{"compound": "Fe2SbO", "space_group": "Imma", "method": "PBEsol+DMFT", "maximum dynamically screened moment of a d shell in the paramagnetic state [Bohr magnetons]": 2.208, "max. d-shell μ_inst [Bohr magnetons]": 2.576}
{"compound": "chalcopyrite AgAlTe2", "method": "PBEsol", "volume [Å^3/atom]": 29.9, "experimental value": "volume = 29.31 Å³/atom (diffraction)"}
{"compound": "trigonal BaCoO6Sc", "space_group": "P312", "system": "using the BaScIrO6 cell parameters", "method": "PBEsol", "magnetization M [Bohr magnetons per atom]": 0.44}
{"compound": "monoclinic Al5Ga3Rh6", "space_group": "Pm", "method": "r2SCAN", "mean distance between the Rh site and its first-shell neighbors [angstrom]": 2.689}
{"compound": "tetragonal AlNb2Ti", "space_group": "P4_2/mmc", "system": "using the TiNb2Sn cell parameters", "method": "PBEsol", "DOS within ~0.2 eV of EF [states/eV per atom]": 1.484}
{"compound": "monoclinic HfPtSSe3", "space_group": "Cm", "method": "PET-OMAD-S+D3(BJ) (machine-learned potential)", "minimum optical phonon frequency ω_min at the Γ point (imaginary modes negative) [cm^-1]": 73.62}
{"compound": "Pd5Co2SiGe3", "space_group": "P3m1", "method": "PBEsol", "formation enthalpy [eV/atom]": -0.31}
{"compound": "CrB-type BMn", "method": "optB88-vdW", "calculated band gap [eV]": 0.00, "experimental value": "BMn (Pnma): band gap = 0 eV (a metal, no gap)"}
{"compound": "stannite-type CdCu2Se4Sn", "system": "+6.75% shear deformation between [100] and [001]", "method": "PET-MAD-S 1.6 (machine-learned potential)", "E_strain [meV/atom]": 10.40, "shear stress component [GPa]": 2.014}
{"compound": "monoclinic Br6CoPt", "space_group": "C2/m", "system": "spins antiparallel between neighbouring (001) planes", "method": "LDA", "calculated band gap [eV]": 0.00}
{"compound": "tetragonal AsSeU", "space_group": "P4/nmm", "method": "PBEsol+SOC", "magnetization M [Bohr magnetons per atom]": 0.57, "experimental value": "saturation moment per atom = 0.43 μB (4.2 K, spontaneous moment from easy-axis magnetisation)"}
{"compound": "anti-ThCr2Si2-type BiGd2O2", "method": "HSE12s", "volume [Å^3/atom]": 20.9}
{"compound": "rhombohedral Ge3N8Si3", "space_group": "R3", "system": "under uniaxial strain of +3% in the [0001] direction", "method": "PBEsol", "volume [Å^3/atom]": 10.7}
{"compound": "orthorhombic S2ScSr", "space_group": "Imma", "system": "C2/m site ordering", "method": "r2SCAN", "calculated density [g/cm3]": 3.691, "mean NN distance [angstrom]": 2.737, "unit-cell edge length a [angstrom]": 7.888, "b-axis lattice constant [angstrom]": 11.23, "lattice parameter c [angstrom]": 7.993}
{"compound": "orthorhombic Ba5O14SrTi4", "space_group": "Amm2", "system": "at 3 GPa", "method": "PBEsol+U", "electron effective mass m* [mₑ]": 0.66}
{"compound": "tetragonal CaMoO3", "space_group": "I4/mcm", "method": "WC", "DOS within ~0.4 eV of EF [states/eV per atom]": 0.463}
{"compound": "tetragonal AlPd2Pt2", "space_group": "I4/mmm", "system": "+3% [100] uniaxial strain, lateral dimensions fixed", "method": "PBEsol", "DOS within ~0.2 eV of EF [states/eV per atom]": 1.030, "E_strain [meV/atom]": 10.75, "uniaxial stress σ (positive in tension) [GPa]": 7.641}
{"compound": "monoclinic AlAu6Y2", "space_group": "C2/m", "method": "r2SCAN", "calculated density [g/cm3]": 12.75, "mean NN distance [angstrom]": 2.662, "unit-cell edge length a [angstrom]": 10.75, "b-axis lattice constant [angstrom]": 6.210, "lattice parameter c [angstrom]": 5.411, "interaxial angle β in the conventional cell [deg]": 90.02}
{"compound": "Mg2Hg2S3Te", "space_group": "Pmmm", "method": "r2SCAN", "volume [Å^3/atom]": 21.8}
{"compound": "ZnInGaSe3Te", "space_group": "P1", "system": "P1 order with 100% unlike pairs", "method": "HSE06", "calculated band gap [eV]": 1.96}
{"compound": "monoclinic C4H8N2O4", "space_group": "C2/m", "method": "MACE-MPA-0+D3(BJ) (machine-learned potential)", "volume [Å^3/atom]": 9.4, "experimental value": "volume = 9.35 Å³/atom (diffraction)"}
{"compound": "orthorhombic HfSi4TiW2", "space_group": "Pmmm", "method": "HSE06", "remark": "doubtful: it includes the strain energy of another functional's geometry", "formation enthalpy [eV/atom]": -0.16}
{"compound": "triclinic BaBr4H2Sr", "space_group": "P1", "system": "P1-ordered, unlike-pair fraction 58%", "method": "PBE0", "calculated band gap [eV]": 6.38}
{"compound": "tetragonal NPbPt", "space_group": "P4_2/mmc", "method": "LDA", "incompressibility [GPa]": 114}
{"compound": "cubic Ga4V", "space_group": "Im-3m", "method": "PBEsol+DMFT", "maximum dynamically screened moment of a d shell in the paramagnetic state [Bohr magnetons]": 0.483, "max. d-shell μ_inst [Bohr magnetons]": 1.848, "quasiparticle mass enhancement": 1.347}
{"compound": "Cd2In2O5", "space_group": "R3m", "method": "PBEsol", "formation enthalpy [eV/atom]": -1.34}
{"compound": "monoclinic Ba2La2O5", "space_group": "P2_1/c", "system": "+1.5% (001) biaxial strain", "method": "PBEsol", "calculated minimum direct band gap [eV]": 3.770}
{"compound": "tetragonal Al5Ni4Ta", "space_group": "P4/mmm", "system": "+0.5% (001) biaxial strain", "method": "MACE-MPA-0 (machine-learned potential)", "E_strain [meV/atom]": 0.382, "mean in-plane stress σ∥ (positive = tensile) [GPa]": 0.956}
{"compound": "trigonal Al2C2FeV3", "space_group": "P3m1", "method": "SOGGA", "DOS within ~0.2 eV of EF [states/eV per atom]": 0.498, "spin polarisation of the electronic states near the Fermi level [%]": -22.19, "largest single-site spin moment (m_max) [Bohr magnetons]": 1.537}
{"compound": "NbGe", "space_group": "Immm", "method": "PBEsol", "vt (polycrystal) [km/s]": 2.967, "Debye temperature derived from elastic moduli [K]": 382.4}
{"compound": "ThCuPO", "space_group": "P4/nmm", "system": "-1% biaxial strain in the (110) plane", "method": "PBEsol", "volume [Å^3/atom]": 15.1}
{"compound": "CF3I", "space_group": "Cmce", "system": "at 1.5 GPa", "method": "HSE06+D3(BJ)", "calculated minimum direct band gap [eV]": 4.595, "mh* (harmonic average over directions) [mₑ]": 1.437}